Simulation summary

crystal	space group	system	method	result	measured
Cu3N	Pm-3m	Si substituting for N, 11.1% Si	r2SCAN	a-axis lattice constant 3.846 Å; avg. dopant–NN distance (6 neighbors) 2.215 Å; change in cell volume per atom 3.696 %	-
D019 MoIr$_{3}$	-	In substitutional on Mo, doped with 16.7% indium	r2SCAN	a-axis lattice constant 5.524 Å; length of lattice vector c 4.425 Å; avg. dopant–NN distance (12 neighbors) 2.795 Å; change in cell volume per atom 1.131 %	-
tetragonal CrAl$_{3}$ intermetallic	I4/mmm	Mn substitutional on Cr, 1 in every 8 substituted	r2SCAN	a-axis lattice constant 3.820 Å; length of lattice vector c 8.023 Å; avg. dopant–NN distance (12 neighbors) 2.749 Å; change in cell volume per atom -0.360 %	-
orthorhombic Sr$_{2}$Ag$_{4}$SnGe$_{3}$ (strontium silver tin germanide)	C222	-	r2SCAN	a-axis lattice constant 6.259 Å; b lattice parameter 6.287 Å; length of lattice vector c 11.47 Å	-
rhombohedral Cd$_{2}$HgZnTe$_{4}$ (cadmium mercury zinc telluride)	R3m	Li substitutional on Hg, 1 in every 4 substituted	r2SCAN	a-axis lattice constant 4.519 Å; length of lattice vector c 44.94 Å; avg. dopant–NN distance (4 neighbors) 2.716 Å; change in cell volume per atom -1.428 %	-
tetragonal Ag1 Ge1 In1 Se4	I$\bar{4}$	-	r2SCAN	a-axis lattice constant 5.832 Å; length of lattice vector c 10.99 Å	-
tetragonal Mn$_{2}$FeNi intermetallic	I$\bar{4}$m2	Co substitutional on Mn (site 1 of 2), 1 in every 16 substituted	r2SCAN	a-axis lattice constant 3.606 Å; length of lattice vector c 7.847 Å; avg. dopant–NN distance (12 neighbors) 2.573 Å; change in cell volume per atom -0.821 %	-
CuAu-ordered CuInS$_{2}$	-	Sb substitutional on In, doped with 12.5% antimony	r2SCAN	a-axis lattice constant 3.953 Å; length of lattice vector c 5.504 Å; avg. dopant–NN distance (4 neighbors) 2.653 Å; change in cell volume per atom 1.345 %	-
trigonal Ta$_{2}$Nb$_{3}$V$_{2}$N$_{7}$ (tantalum niobium vanadium nitride)	P3m1	P substitutional on N (site 1 of 7), doped with 14.3% phosphorus	r2SCAN	a-axis lattice constant 2.938 Å; length of lattice vector c 20.37 Å; avg. dopant–NN distance (6 neighbors) 2.476 Å; change in cell volume per atom 6.144 %	-
monoclinic As2 Ga3 In1 Sb2	C2	-	r2SCAN	a-axis lattice constant 13.34 Å; b lattice parameter 6.018 Å; length of lattice vector c 6.021 Å	-
sodalite-type Ca$_{4}$Al$_{6}$O$_{13}$	-	Mo substitutional on Ca, 1 in every 8 substituted	r2SCAN	a-axis lattice constant 8.752 Å; avg. dopant–NN distance (4 neighbors) 2.185 Å; change in cell volume per atom -1.442 %	-
cubic Ti$_{3}$NbN$_{4}$ (titanium niobium nitride)	Pm$\bar{3}$m	Ta substitutional on Nb, 1 in every 4 substituted	r2SCAN	a-axis lattice constant 4.285 Å; avg. dopant–NN distance (6 neighbors) 2.119 Å; change in cell volume per atom -0.046 %	-
BaAs3	C2/m	-	r2SCAN	a-axis lattice constant 10.22 Å; b lattice parameter 7.837 Å; length of lattice vector c 6.100 Å; D$_{calc}$ 5.360 g/cm3; nearest-neighbor distance averaged over all atoms 2.661 Å; conventional unit cell angle β 113.3 degrees	a = 10.162 Å (quoted crystal data, on the paper's own axes)
monoclinic ZrS$_{3}$ (zirconium sulfide)	P2$_{1}$/m	Al substitutional on S (site 2 of 3), 1 in every 36 substituted	rVV10	a-axis lattice constant 5.184 Å; b lattice parameter 3.658 Å; length of lattice vector c 9.004 Å; mean dopant–nearest-neighbour distance 2.188 Å; change in cell volume per atom -0.567 %	-
CsCl-type RuSi	Pm-3m	Sb substituting for Si, 1 in 16	r2SCAN	a-axis lattice constant 2.938 Å; avg. dopant–NN distance (8 neighbors) 2.608 Å; change in cell volume per atom 2.551 %	-
CaScCuS3	Cmcm	Sb substituting for S (5-fold site), 1 in 18	r2SCAN	a-axis lattice constant 3.744 Å; b lattice parameter 12.63 Å; length of lattice vector c 9.829 Å; mean dopant–nearest-neighbour distance 2.536 Å	-
hexagonal Hf$_{6}$CoZn$_{2}$ intermetallic	P$\bar{6}$2m	Nb substitutional on Hf (13-fold site), doped with 16.7% niobium	r2SCAN	a-axis lattice constant 7.701 Å; length of lattice vector c 3.220 Å; avg. dopant–NN distance (13 neighbors) 3.035 Å; change in cell volume per atom -2.546 %	-
ZrRhCuSi2	I-4m2	Ag substituting for Cu, 1 in 5	r2SCAN	a-axis lattice constant 3.799 Å; length of lattice vector c 10.37 Å; avg. dopant–NN distance (8 neighbors) 2.594 Å; change in cell volume per atom 1.683 %	-
tetragonal Sc$_{5}$Ag$_{4}$Al intermetallic	P4/mmm	-	r2SCAN	a-axis lattice constant 3.409 Å; length of lattice vector c 17.07 Å	-
monazite-type CaSO4	P21/c	-	HSE06	a-axis lattice constant 6.386 Å; b lattice parameter 6.929 Å; length of lattice vector c 8.119 Å; conventional unit cell angle β 126.2 degrees	-
trigonal Ta$_{3}$MoZn$_{8}$ intermetallic	P3m1	-	r2SCAN	a-axis lattice constant 4.975 Å; length of lattice vector c 8.011 Å	-
triclinic P2 Pt1 Si3	P1	B substitutional on Si (site 1 of 6), doped with 8.33% boron	r2SCAN	a-axis lattice constant 4.794 Å; b lattice parameter 5.484 Å; length of lattice vector c 8.012 Å; avg. dopant–NN distance (4 neighbors) 2.090 Å; change in cell volume per atom -2.842 %	-
tetragonal zircon BiVO4	I41/amd	Pt substituting for V, 1 in 6	r2SCAN	a-axis lattice constant 7.284 Å; length of lattice vector c 6.547 Å; avg. dopant–NN distance (4 neighbors) 1.877 Å; change in cell volume per atom 1.093 %	-
orthorhombic Nb$_{5}$Si$_{3}$ (niobium silicide)	Fmmm	Ga substitutional on Nb (site 1 of 3), 1 in every 20 substituted	r2SCAN	a-axis lattice constant 9.265 Å; b lattice parameter 9.273 Å; length of lattice vector c 11.91 Å; avg. dopant–NN distance (4 neighbors) 2.540 Å; change in cell volume per atom -0.734 %	-
cubic Cs$_{2}$KRhCl$_{6}$ (cesium potassium rhodium chloride)	Fm$\bar{3}$m	-	r2SCAN	a-axis lattice constant 10.65 Å	-
trigonal As2 C2 Nb3 Ti1	P3m1	Zr substitutional on Ti, 1 in every 4 substituted	r2SCAN	a-axis lattice constant 3.322 Å; length of lattice vector c 11.94 Å; avg. dopant–NN distance (3 neighbors) 2.288 Å; change in cell volume per atom 1.423 %	-
monoclinic Pt2 Se3 Te1	P2/m	As substitutional on Te, 1 in every 4 substituted	r2SCAN+rVV10	a-axis lattice constant 6.596 Å; b lattice parameter 3.804 Å; length of lattice vector c 10.22 Å; avg. dopant–NN distance (3 neighbors) 2.511 Å; change in cell volume per atom -2.891 %	-
1T-TaS$_{2}$	-	I substitutional on S, doped with 25% iodine	r2SCAN+rVV10	a-axis lattice constant 3.446 Å; length of lattice vector c 6.244 Å; avg. dopant–NN distance (3 neighbors) 2.861 Å; change in cell volume per atom 9.981 %	-
hexagonal ScZn$_{2}$ intermetallic	P6$_{3}$/mmc	Cd substitutional on Zn (6-fold site), 1 in every 24 substituted	r2SCAN	a-axis lattice constant 5.238 Å; length of lattice vector c 8.451 Å; avg. dopant–NN distance (6 neighbors) 2.689 Å; change in cell volume per atom 1.278 %	-
monoclinic Cl4 Na1 O1 Os1	C2/m	-	rev-vdW-DF2	a-axis lattice constant 12.09 Å; b lattice parameter 3.697 Å; length of lattice vector c 6.814 Å; D$_{calc}$ 4.229 g/cm3; nearest-neighbor distance averaged over all atoms 2.301 Å; conventional unit cell angle β 106.9 degrees	-
tetragonal Sb1 Se8 V4	I$\bar{4}$m2	-	PBEsol	a-axis lattice constant 7.225 Å; length of lattice vector c 10.22 Å	-
rock-salt HfC	-	F substitutional on C, doped with 6.25% fluorine	r2SCAN	a-axis lattice constant 4.649 Å; avg. dopant–NN distance (6 neighbors) 2.454 Å; change in cell volume per atom 0.547 %	-